DFT results

H2NbO6Ta [R3] by LDA → hole mass (harmonic mean over directions) 1.040 m_e
Al2InN6Sc3 [Cm] by WC → theoretical smallest direct gap 1.190 eV
Pb2SeSO6 [Pm] by optB86b-vdW → theoretical smallest direct gap 3.037 eV
C16 NiZr2, (001) plane strained biaxially by +0.8% by MACE-MPA-0 (machine-learned potential) → volume 18.8 Å³/atom; vs experiment: unstrained NiZr2 (I4/mcm): volume 18.32 Å³/atom (diffraction)